cubic LiGa2CrF6 (No. 225) by r2SCAN+U -> volumetric mass density 4.11 g/cm³, energy relative to competing phases 168 meV/atom
monoclinic Li5ReO6 (No. 12) by r2SCAN -> volume per atom 8.5 Å³ per atom [observed: volume = 8.70 Å³/atom (diffraction)]
orthorhombic LaBe2Al (No. 65) by r2SCAN -> formation energy 0.11 eV/atom
hexagonal PrPd2In (No. 194) by r2SCAN+rVV10 -> volume per atom 21.2 Å³ per atom